Computed values

Within PBE+D3(BJ), K<sub>3</sub>GaP<sub>2</sub> (space group C2/c) is found to have a CBM effective mass of 0.33 m_e.

Within MACE-MPA-0 (machine-learned potential), NbFeCo<sub>3</sub>Cu<sub>3</sub> (space group P-4m2) is found to have a c<sub>44</sub> of 93.58 GPa.

magnetite (ferrosoferric oxide) was studied in DFT (PBEsol), where its E<sub>form</sub> equals -1.3 eV/atom. Measurements on it find a formation enthalpy of -1120.9 kJ/mol, or -1.6596 eV/atom (magnetite, 298.15 K).

LaLuCO (space group R3m) (under uniaxial strain of -3% in the [0001] direction) was studied in LDA (VWN), where its computed band gap equals 0.0 eV.

ZrVMn (space group Imma) was studied in SevenNet-0 (machine-learned potential), where its isotropic shear modulus μ (Hill approximation) equals 17.04 GPa and its Young's modulus (Voigt–Reuss–Hill average) equals 49.50 GPa.

Within PET-MAD-S 1.6+D3(BJ) (machine-learned potential), HgGeSe<sub>2</sub> (space group Pmn2<sub>1</sub>) (+1.2% biaxial strain parallel to (001)) (remark: doubtful: it relaxed to a cell whose proportions differ from the given one's by over 8%) is found to have a strain energy per atom of 1.212 meV/atom and a mean in-plane stress (negative in compression) of 0.639 GPa.

Within DFT (PBEsol), Cu2HgSnO4 (space group I-42m) is found to have a crystal density of 7.734 g/cm^3, a mean nearest-neighbour (NN) spacing of 2.058 Å, an a-axis lattice constant of 5.127 Å, a unit-cell edge length c of 8.337 Å and a mean bond length between the O site and its 4 nearest neighbours of 2.102 Å.

ordered Hf<sub>0.5</sub>Ti<sub>0.5</sub>Si<sub>0.5</sub>Ge<sub>0.5</sub> (space group Pmma) was studied in WC, where its E<sub>form</sub> equals -0.5 eV/atom.

indium orthoniobate (space group Cmmm) (+1.2% biaxial strain parallel to (010)) was studied in PET-OMat-S (machine-learned potential), where its cell volume per atom equals 13 Å³ per atom. Experiment gives unstrained InNbO4 (P2/c) a volume of 11.96 Å³/atom (diffraction).

Within DFT (PBE), LaYV2O6 (space group P-3m1) (spins ferromagnetic) is found to have a computed band gap of 0.0 eV.

titanium orthosilicate (space group Pmc2<sub>1</sub>) was studied in DFT (PBEsol) (remark: doubtful), where its CBM effective mass equals 2.20 m_e.

Co<sub>3</sub>PtNi<sub>3</sub> (space group R3m) (under uniaxial strain of +1% in the [0001] direction) was studied in DFT (PBEsol), where its net spin moment equals 1.0 μB/atom.

FePt<sub>2</sub>Ni<sub>9</sub> (space group P4/mmm) was studied in EAM (force field), where its cell volume per atom equals 11 Å³ per atom.

Within TPSS, Cd<sub>3</sub>SnTe<sub>4</sub> (space group I4/mmm) (remark: doubtful: it includes the strain energy of another functional's geometry) is found to have an E<sub>form</sub> of -0.3 eV/atom.

NaNbO<sub>2</sub> (space group P-3m1) was studied in revPBE (remark: doubtful: it includes the strain energy of another functional's geometry), where its E<sub>form</sub> equals -1.5 eV/atom.

Within HSE06@PBE, In2GaAlP4 (space group P3m1) is found to have a computed band gap of 1.4 eV. Experiment gives Al0.25Ga0.25In0.5P (alloy, F-43m) a band gap of 2.25 eV (disordered alloy, at direct-indirect crossover composition).

Within DFT (PBE), MnFe<sub>3</sub> (space group C2/m) (remark: doubtful) is found to have an electronic DOS in a window of about ±0.2 eV centered on the Fermi energy of 1.345 states/eV per atom, an avg. Fermi velocity v<sub>F</sub> of 2.478 10⁵ m/s, a spin polarization ratio near the Fermi energy of 11.42 % and a largest single-site spin moment (m<sub>max</sub>) of 1.858 μB.

Within DFT-LDA, NbW<sub>2</sub>MoSe<sub>8</sub> (space group Pmm2) is found to have an electronic DOS in a window of about ±0.4 eV centered on the Fermi energy of 0.295 states/eV per atom.

Within PET-OMat-S (machine-learned potential), MnP-type CrP (space group Pnma) is found to have an E<sub>form</sub> of -0.6 eV/atom. Experiment gives CrP (Pnma) a formation enthalpy of -106.7 kJ/mol (298 K, relative to red phosphorus).

Zr<sub>3</sub>Se<sub>2</sub>S<sub>4</sub> (space group P-1) (+0.5% biaxial strain parallel to (001)) was studied in r²SCAN+D3(BJ), where its a-axis lattice constant equals 6.452 Å, its unit cell dimension b equals 6.452 Å, its unit-cell edge length c equals 7.009 Å, its crystal density equals 4.314 g/cm^3, its mean nearest-neighbour (NN) spacing equals 2.591 Å and its minimum first-shell coordination distance d<sub>min</sub> of Se equals 2.691 Å.

Within DFT-LDA, TaCrN<sub>2</sub> (space group P4/mmm) is found to have a net spin moment of 0.5 μB/atom.

Within WC, ordered SrZr<sub>0.5</sub>Ti<sub>0.5</sub>O<sub>3</sub> (space group P4/mmm) (remark: doubtful: it includes the strain energy of another functional's geometry) is found to have an E<sub>form</sub> of -3.4 eV/atom.

MgZn<sub>2</sub>PAs (space group P3m1) (with the lattice vectors of MgCd<sub>2</sub>PAs) was studied in DFT (PBEsol) (remark: doubtful: the gap is so narrow that the bands may be crossed or inverted), where its computed lowest direct bandgap equals 0.259 eV.

Within DFT-LDA, WPt (space group Pmma) (-3% biaxial strain parallel to (100)) is found to have an electronic DOS in a window of about ±0.2 eV centered on the Fermi energy of 0.640 states/eV per atom, an avg. Fermi velocity v<sub>F</sub> of 4.292 10⁵ m/s, a strain energy per atom of 66.24 meV/atom and a mean in-plane stress (negative in compression) of -25.47 GPa.

CrAuZn<sub>2</sub> (space group P4/mmm) was studied in PET-OMat-S (machine-learned potential) (remark: not the ground state; without LO-TO splitting), where its maximum zone-center phonon frequency (no LO-TO splitting) equals 207 1/cm.

Al6NP3Sb2 (space group P3m1) (at 1.5 GPa) was studied in SCAN, where its electronic DOS in a window of about ±0.4 eV centered on the Fermi energy equals 0.082 states/eV per atom.

LiGaCl4 (space group C2/m) was studied in PBE+D3(BJ), where its cell volume per atom equals 21 Å³ per atom.

Within DFT (PBEsol), NbRu (space group P4/mmm) (P = 15 GPa) is found to have a cell volume per atom of 15 Å³ per atom. As measured, NbRu (P4/mmm) at ambient pressure has a volume of 15.21 Å³/atom (diffraction).

beta-indium(II) selenide (space group P6<sub>3</sub>/mmc) (P = 2 GPa) was studied in DFT-LDA, where its computed band gap equals 0.3 eV. In the lab, InSe (P63/mmc) at ambient pressure shows a band gap of 1.34 eV (single crystal, 17 K, optical absorption edge).

Cu2PbSnTe4 (space group I-4) (+0.8% biaxial strain in the (100) plane) was studied in DFT (PBEsol), where its unit-cell edge length c equals 12.64 Å, its crystal density equals 6.262 g/cm^3, its mean nearest-neighbour (NN) spacing equals 2.655 Å, its minimum first-shell coordination distance d<sub>min</sub> of Sn equals 2.868 Å, its largest Sn–ligand distance in the first coordination shell equals 2.878 Å and its strain along the (100) plane normal equals -1.327 %.

SnGeO4 (space group I41md) (-1.5% biaxial strain in the (001) plane) was studied in revPBE+D3, where its computed band gap equals 0.5 eV.

Within MACE-MPA-0 (machine-learned potential), ErNbC2 (space group R-3m) is found to have a cell volume per atom of 13 Å³ per atom.